Computed values

zinc blende aluminum phosphide, r2SCAN-D4 optimized structure | r2SCAN (remark: of the electrons alone, at long wavelengths) | refr. index: 2.70 | Δn: 0.000; vs measured: refractive index 2.97 (at the band-gap energy)
zinc-blende BP in F-43m | revPBE | zone-center TO phonon frequency: 793 cm-1; vs measured: zone-centre TO phonon 799 cm⁻¹ (zincblende)
EuAuSb in P63/mmc | AM05 | spin moment of europium: 6.80 Bohr magnetons
KB6 in Pm-3m | r2SCAN+D4 | E_form: -0.07 eV/atom
CsCl-type LaAg | rVV10 | shear modulus of a randomly oriented polycrystal: 13.7 GPa | tensile modulus (isotropic): 38.0 GPa | isotropic transverse contraction ratio: 0.382 | second-order elastic constant C11: 62.9 GPa | second-order elastic constant C12: 49.1 GPa | second-order elastic constant C13: 49.1 GPa; vs measured: C11 60.3 GPa (270 K, elastic constant measurement), C12 43.2 GPa (270 K, elastic constant measurement)
Cs2Sb in Pnma | HSE06, corrected for spin-orbit coupling (remark: it relaxed far from the starting structure) | calculated electronic band gap: 0.54 eV
YNi2B2C in I4/mmm | r2SCAN0 | TD: 547 K; vs measured: Debye temperature 533 K (single crystal, calorimetric, relaxation calorimetry)
lime (calcium oxide) | PBE0 | mean atomic volume: 13.8 Å³/atom; vs measured: volume 13.97 Å³/atom (293 K, diffraction)
CsErZnTe3 in Cmcm | optB88-vdW | a-axis length: 4.392 angstrom | lattice constant b: 16.766 angstrom | lattice constant c: 11.612 angstrom; vs measured: a = 4.36, b = 16.706, c = 11.534 Å (153 K, diffraction, on the paper's own axes)
orthorhombic lanthanum ferrite in No. 62 | r2SCAN+D3 | mean atomic volume: 12.0 Å³/atom; vs measured: volume 12.10 Å³/atom (50 K, diffraction)
osmium tetroxide (OsO4) in No. 15 | PBEsol | calculated electronic band gap: 3.51 eV
calcite-type VBO3 in R-3c | PBE+U | calculated smallest valence-to-conduction band separation at the same k-point: 1.53 eV
rock salt sodium chloride | r2SCAN | atomization energy per atom: 3.28 eV/atom; vs measured: cohesive energy 640 kJ/mol (enthalpy of atomization)
cubic perovskite strontium germanate | B3LYP | second-order elastic constant C33: 299 GPa | second-order elastic constant C44: 154 GPa | second-order elastic constant C66: 154 GPa
NaV2O4 in No. 15 | PBE+D3 | spin moment of vanadium: 0.96 Bohr magnetons
boron nitride (BN) in No. 216, r2SCAN-D4 optimized structure | r2SCAN (remark: of the electrons alone, at long wavelengths) | refr. index: 2.11 | Δn: 0.000; vs measured: refractive index 2.1 (zincblende); BN (hexagonal layered (hBN), P63/mmc): size of the birefringence 0.9 (single crystal, at 250 nm, optically negative, imaging spectroscopic ellipsometry)
D024 TiPd3 in No. 194 | BEEF-vdW | E_form: -0.60 eV/atom; vs measured: formation enthalpy -260 kJ/mol, or -0.6737 eV/atom (powder, direct synthesis calorimetry)
potassium triniobate (KNb3O8) in No. 63, with r2SCAN cell and atomic positions | G0W0@r2SCAN, plus r2SCAN's shift by spin-orbit coupling | calculated electronic band gap: 4.59 eV; vs measured: optical gap 3.06 eV (solid-state synthesis, photocatalyst powder)
C14 YOs2 | optB86b-vdW | net spin moment: 0.00 μB per atom
rhombohedral Bi in R-3m | OFR2 | mean atomic volume: 34.6 Å³/atom; vs measured: volume 35.38 Å³/atom (diffraction)
B2 thallium chloride | PBE+D3 (remark: D3 may have made this false) | calculated electronic band gap: 2.23 eV; vs measured: band gap 3.2 eV (single crystal, luminescence excitation spectra)
cubic strontium fluoride in No. 225 | vdW-DF-cx | second-order elastic constant C33: 122 GPa | second-order elastic constant C44: 31.7 GPa | second-order elastic constant C66: 31.7 GPa; vs measured: C44 31.28 GPa (fluorite, single crystal, 300 K, ultrasonic)
lithium borohydride (LiBH4) in No. 62 | LDA | E_form: -0.41 eV/atom; vs measured: formation enthalpy -190 kJ/mol (at 298 K, by solution calorimetry)
Ta4AlC3 in P63/mmc | rVV10 | bulk modulus: 231 GPa; vs measured: bulk modulus 260 GPa